Simulation summary

[TM] MnPdPt2Ni2 (#10): net moment = 0.00 μB/atom
[r²SCAN] Eu2PtCuAl4 (#38): longitudinal speed of sound in a polycrystal = 4.144 km/s, transverse speed of sound in a polycrystal = 2.447 km/s, elastic Debye temperature = 294.9 K
[evGW0@PBEsol] Bi4SSeTe4 (#8): theoretical smallest direct gap = 0.983 eV
[SOGGA] CaCuBi (F-43m): bulk modulus = 56 GPa
[GGA-PBEsol] RbKC2O2 (#63), -3% uniaxial deformation along [010]: mean electron mass = 0.64 m_e
[PET-OMat-S (machine-learned potential)] Mo3GaC2 (#194), using the Cr3GaC2 cell parameters: elastic constant C44 = 271.6 GPa, Poisson's ratio (Hill average) = 0.369, longitudinal speed of sound in a polycrystal = 8.419 km/s, transverse speed of sound in a polycrystal = 3.834 km/s, elastic Debye temperature = 590.4 K
[GGA-PBEsol] Ge2Sn9C5 (R3m): volume = 19.4 Å³/atom
[v2-sregTM] WNb3S7Te (#6), (001) biaxial strain, ε = -1.2%: density of states within about 0.4 eV of the Fermi level = 0.595 states/eV per atom
[GGA-PBEsol] ScTiP2 (#166): lowest optical phonon at the zone centre (negative if imaginary) = 206.2 cm⁻¹
[rSCAN] TiCo2IrSi5 (#156), (0001) biaxial strain, ε = -0.5%: density of states within about 0.2 eV of the Fermi level = 0.496 states/eV per atom
[PET-OMat-S (machine-learned potential)] Y2Mn2Ga2B (#12): lowest optical phonon at the zone centre (negative if imaginary) = 100.5 cm⁻¹
[MACE-MPA-0 (machine-learned potential)] TiTa2Si2 (#127): volume = 15.2 Å³/atom
[rVV10] Hf2VS2Se4 (P-3m1): energy of formation = -1.18 eV/atom
[r²SCAN] ScSiO (#166): mean electron mass = 0.79 m_e
[HSE06+D3(BJ)] C6H16ClN (#159): theoretical band gap = 7.12 eV
[r²SCAN] Hg2Zn2SSe3 (#160): density = 6.602 g/cm³, mean distance to the nearest neighbour = 2.502 Å, lattice constant a = 4.115 Å, lattice constant c = 41.21 Å, mean distance from the Hg site to its 4 nearest neighbours = 2.623 Å
[PET-OMat-S (machine-learned potential)] NaLiZnS2 (#156): energy of formation = -1.09 eV/atom
[SevenNet-l3i5 (machine-learned potential)] B1 uranium arsenide: volume = 24.2 Å³/atom; vs lab value: volume = 23.96 Å³/atom (diffraction)
[r2SCAN0] MgCd2Zn2O5 (Cm): theoretical band gap = 2.98 eV
[GGA-PBEsol] Mg3ZnPb2S4Se2 (#1): volume = 26.0 Å³/atom
[HSE] Ca2Rh3Pt (#166), under 7.5 GPa pressure: theoretical band gap = 0.00 eV
[DD-RSH-CAM] Ga3Se2S (P3m1), -1.5% biaxial strain in the (0001) plane: theoretical band gap = 2.41 eV
[MACE-MPA-0 (machine-learned potential)] CaBi2HfO6 (R3): shear modulus (Hill average) = 29.89 GPa, Young's modulus (Hill average) = 80.13 GPa, elastic constant C11 = 154.4 GPa, elastic constant C12 = 101.1 GPa, elastic constant C13 = 43.01 GPa, elastic constant C33 = 107.8 GPa
[r²SCAN] In2PbFeCl6 (#148), -1.6% uniaxial deformation along [11-20]: largest spin moment on one atom = 3.451 μB
[GAM] Zr4PtIn2Ga (I4mm) (remark: doubtful: it includes the strain energy of another functional's geometry): energy relative to the I4/mmm order = 7.375 meV/atom
[vdW-DF] WTaTe4 (#35): theoretical band gap = 0.00 eV
[LDA] C8H18N2S4 (#12) (remark: doubtful: it includes the strain energy of another functional's geometry): energy of formation = -0.21 eV/atom
[HLE17] Cs2PdSe2 (#71): mean electron mass = 1.17 m_e
[r²SCAN] Ga3NAs2 (#119), +1.6% (001) biaxial strain, out-of-plane dimension fixed: energy relative to the unstrained cell = 6.357 meV/atom, mean in-plane stress, positive in tension = 3.323 GPa
[HSE12s] WMn2AlB4 (#47) (remark: doubtful; without LO-TO splitting): top optical phonon = 867 cm-1
[HSE] GdTiO3 (#194): largest spin moment on one atom = 6.834 μB
[r2SCAN+D3(BJ)] Mo3S2Te4 (#156): volume = 23.3 Å³/atom